Computed values

PBEsol run on B-tantala finished: theoretical minimum direct band gap = 3.35 eV [experiment: Ta2O5 (Amm2): band gap = 4.0 eV (powder, diffuse reflectance)]
r²SCAN run on orthorhombic MgHf3Zn2Al18 (Pmm2) finished: crystal density = 4.94 g cm⁻³, signed distance to the hull of all other phases (positive above) = 48 meV/atom, cohesion energy = 3.87 eV per atom, Fermi-level density of states = 0.34 per eV per atom
r²SCAN run on monoclinic Ti5C3O2 (C2/m) finished: total magnetic moment per atom = 0.00 μB per atom
HSE06 run on orthorhombic rubidium metasilicate (Cmce) finished: theoretical band gap = 5.47 eV